Simulation summary

Ca3MnO4 (space group C2/m, #12) ((010) biaxial strain, ε = +0.5%) was studied in PBEsol, where its atomic volume equals 12.9 Å³ per atom.
Within GFN1-xTB (tight binding), rutile TiO2 (space group P42/mnm) (+1% biaxial strain in the (001) plane) is found to have an atomic volume of 9.4 Å³ per atom. In experiments on unstrained TiO2 (P42/mnm), the volume is 10.40 Å³/atom (diffraction).
Hf2TiC3 (space group I4/mmm, #139) was studied in WC, where its atomic volume equals 11.6 Å³ per atom.
Within PET-OMat-S (machine-learned potential), SrLaFeO4 (space group Cmcm, #63) is found to have an atomic volume of 14.0 Å³ per atom.
Within SevenNet-0 (machine-learned potential), BaPb3Al2Bi2O12 (space group I4mm, #107) is found to have an atomic volume of 13.9 Å³ per atom.
Cd2SeTe (space group P3m1) was studied in bond-order (force field), where its atomic volume equals 30.7 Å³ per atom.
Within PET-MAD-S 1.6 (machine-learned potential), HgZnSeTe (space group P3m1, #156) is found to have an atomic volume of 29.0 Å³ per atom.
Within PET-OMat-S (machine-learned potential), TiMo (space group Pm-3m, #221) is found to have an atomic volume of 15.8 Å³ per atom.
LaYAl2O6 (space group I-42m) (-1.2% biaxial strain in the (001) plane) was studied in MACE-MPA-0 (machine-learned potential), where its atomic volume equals 10.6 Å³ per atom.
Within MACE-MPA-0+D3(BJ) (machine-learned potential), TiSi2O6 (space group C222, #21) is found to have an atomic volume of 15.7 Å³ per atom.
alpha-cristobalite SiO2 (space group P4_12_12, #92) ((100) biaxial strain, ε = +2%) was studied in PET-OMat-S (machine-learned potential), where its atomic volume equals 16.0 Å³ per atom. In experiments on unstrained SiO2 (P41212), the volume is 14.11 Å³/atom (10 K, diffraction).
Within MACE-MPA-0 (machine-learned potential), Ti2CN (space group Cmmm, #65) is found to have an atomic volume of 9.8 Å³ per atom.
Within MACE-MPA-0 (machine-learned potential), CaCu5-type YCu5 (space group P6/mmm, #191) is found to have an atomic volume of 15.2 Å³ per atom. Measurements on it find a volume of 14.76 Å³/atom (diffraction).
Within PET-OMAD-S (machine-learned potential), Sc3AlN4 (space group Cmmm) (-0.8% biaxial strain in the (001) plane) is found to have an atomic volume of 10.4 Å³ per atom.
Within PET-MAD-S 1.6+D3(BJ) (machine-learned potential), SrZrO3 (space group R3m, #160) is found to have an atomic volume of 14.2 Å³ per atom. When SrZrO3 (Pnma) is measured, the volume is 13.79 Å³/atom (diffraction).
Within PBE+D3(BJ), ordered TiS0.5Se1.5 (space group P3m1, #156) is found to have an atomic volume of 19.9 Å³ per atom.
ordered GeSe0.8Te0.2 (space group C2/m, #12) (pressurized to 2 GPa) was studied in PET-OMat-S (machine-learned potential), where its atomic volume equals 22.8 Å³ per atom.
Within PBEsol, KBrF4 (space group I4/mcm, #140) is found to have an atomic volume of 17.7 Å³ per atom. Measurements on it find a volume of 17.61 Å³/atom (diffraction).
Within PBE, Hf2Mn3Ni (space group P63/mmc) is found to have an atomic volume of 13.9 Å³ per atom.
Within PET-OMAD-S (machine-learned potential), SrZn2As2 (space group P-3m1) is found to have an atomic volume of 21.8 Å³ per atom.
TaGa3 (space group I4/mmm) was studied in PET-OMat-S (machine-learned potential), where its atomic volume equals 16.0 Å³ per atom. When it is measured, the volume is 16.05 Å³/atom (diffraction).
Within PBE+D3(BJ), InBPSb (space group R3m) (at 3 GPa) is found to have an atomic volume of 21.1 Å³ per atom.
Within PBE, W6Co4Ni2C (space group Fd-3m, #227) is found to have an atomic volume of 12.4 Å³ per atom.
ZrV3N4 (space group Cmmm, #65) was studied in PET-OMat-S (machine-learned potential) (remark: not the ground state), where its atomic volume equals 9.7 Å³ per atom.
Within PBEsol, Hf2N2O (space group P-3m1, #164) is found to have an atomic volume of 11.6 Å³ per atom.
Within BLYP, Cs2RuCl6 (space group Fm-3m, #225) is found to have an atomic volume of 35.1 Å³ per atom.
Within Vashishta (force field), 6H-SiC (space group P63mc) (at 12 GPa, started as P63mc (form 2)) is found to have an atomic volume of 9.8 Å³ per atom. When SiC (6-layer polytype, P63mc) at ambient pressure is measured, the volume is 10.36 Å³/atom (diffraction).
Y2CoZn4Pb4 (space group Pmm2) was studied in SevenNet-l3i5 (machine-learned potential), where its atomic volume equals 22.6 Å³ per atom.
Within r²SCAN, Li4GeCO6 (space group C2, #5) (pressurized to 16 GPa) is found to have an atomic volume of 8.3 Å³ per atom.
CuSn2 (space group Cmmm, #65) was studied in PET-MAD-S 1.6 (machine-learned potential), where its atomic volume equals 22.4 Å³ per atom.
Within PBE+D3(BJ), WS3 (space group P4/nmm, #129) is found to have an atomic volume of 28.3 Å³ per atom.
SnCd2Se2Te (space group P3m1, #156) was studied in LDA, where its atomic volume equals 24.6 Å³ per atom.